## Ga₄N (space group Pm-3m)
r²SCAN results
V/N: 15.8 A^3/atom

## In2SbBi (space group P4mm), at 3 GPa
LAK results
remark: doubtful
N(EF): 0.289 states/eV per atom
average electron speed at the Fermi level: 7.555 10⁵ m/s

## Si₂GeSn (space group P3m1), +3% biaxial strain in (0001), no Poisson relaxation
GGA-PBE results
mean NN distance: 2.526 Å
min. Ge–1NN distance: 2.466 Å
maximum distance from Ge to its first-shell neighbors: 2.558 Å

## A-type Lu₂O₃, uniaxial strain ε = +0.8% along [0001]
GGA-PBE results
cell parameter a: 3.558 Å
c-axis length: 5.809 Å
mass density: 10.38 g/cm3
mean NN distance: 2.216 Å
min. Lu–1NN distance: 2.141 Å
maximum distance from Lu to its first-shell neighbors: 2.518 Å
expt.: unstrained Lu2O3 (Ia-3): density 9.42 g/cm³ (theoretical density)

## TiSSe (space group P-3m1), using the ZrSSe cell parameters
PBE+D3(BJ) results
mean NN distance: 2.543 Å
mean distance between the titanium site and the 6 closest atoms: 2.543 Å

## BaPb3Al2Bi2O12 (space group I4mm)
PW91 results
remark: doubtful
D(E) averaged from about 0.4 eV below to about 0.4 eV above EF: 0.092 states/eV per atom

## La₂CoIn₈ (space group P4/mmm)
PET-OMat-S (machine-learned potential) results
V/N: 25.3 A^3/atom

## LiNbO3-type MgSiO₃, +1.2% (0001) biaxial strain
GGA-PBE results
remark: without LO-TO splitting
top zone-centre optical mode: 791 1/cm
expt.: unstrained MgSiO3 (R-3): highest zone-centre phonon 802 cm⁻¹ (powder, 293 K, Raman spectroscopy)

## RuIrGeSi (space group P4mm), +1% biaxial strain in (001), no Poisson relaxation
optB88-vdW results
D(E) averaged from about 0.2 eV below to about 0.2 eV above EF: 0.587 states/eV per atom
average electron speed at the Fermi level: 4.132 10⁵ m/s
E_strained − E_unstrained: 4.147 meV/atom
average in-plane stress (σxx + σyy)/2 (tensile > 0): 4.248 GPa

## FeNiB2 (space group Pmc21)
GGA-PBEsol results
remark: doubtful
D(E) averaged from about 0.2 eV below to about 0.2 eV above EF: 0.226 states/eV per atom

## Al₈C₃Ge₃ (space group C2/m), using the Al₈C₃Si₃ cell parameters
r²SCAN results
D(E) averaged from about 0.4 eV below to about 0.4 eV above EF: 0.194 states/eV per atom

## Lu₂GeSiO₇ (space group Pm)
SevenNet-0 (machine-learned potential) results
E_f: -2.97 eV per atom

## LaScO₃ (space group P3m1)
r²SCAN+rVV10 results
electron band mass: 1.00 mₑ

## SnSi3C2Ge2 (space group Cm), -1% biaxial strain in the (001) plane
LDA results
D(E) averaged from about 0.2 eV below to about 0.2 eV above EF: 0.088 states/eV per atom

## delta-WN (space group P-6m2), uniaxial strain ε = +1% along [1-100]
GGA-PBE results
lowest zone-center optical phonon frequency (negative if imaginary): 447.9 1/cm

## SrCaNb2O6 (space group Fm-3m)
MACE-MPA-0 (machine-learned potential) results
bulk elastic modulus: 182 GPa

## Si₂GeO₆ (space group C2)
LDA results
remark: doubtful: it includes the strain energy of another functional's geometry
E_f: -2.63 eV per atom

## δ-TiH₂, uniaxial strain ε = +1.2% along [111]
LDA results
V/N: 6.8 A^3/atom
expt.: unstrained TiH2 (Fm-3m): volume 7.42 Å³/atom (diffraction)

## Ca2NF (space group P-3m1)
GGA-PBE results
remark: doubtful
directional harmonic mean hole mass ⟨1/mh*⟩⁻¹: 1.355 mₑ

## TlGaSeTe (space group Fmmm)
GGA-PBE results
mass density: 6.627 g/cm3
mean NN distance: 2.751 Å
cell parameter a: 6.741 Å
unit-cell parameter b: 11.83 Å
c-axis length: 12.08 Å
mean distance between the thallium site and the 10 closest atoms: 3.543 Å

## V₃Sb₂Se₃ (space group P-62m)
LDA results
D(E) averaged from about 0.2 eV below to about 0.2 eV above EF: 0.798 states/eV per atom
electron spin polarization in an energy window around EF: 53.14 %
largest local magnetic moment (spin contribution): 1.453 μB

## ThAl2 (space group P6/mmm), +2.4% uniaxial strain along [0001], other dimensions held
GGA-PBEsol results
lowest zone-center optical phonon frequency (negative if imaginary): 136.8 1/cm

## HfZrNb₂N₄ (space group Pmm2), -2% (001) biaxial strain
PET-OMat-S (machine-learned potential) results
V/N: 11.1 A^3/atom

## PbI₂, ultrathin sheet
r²SCAN results
ionization potential: 6.70 eV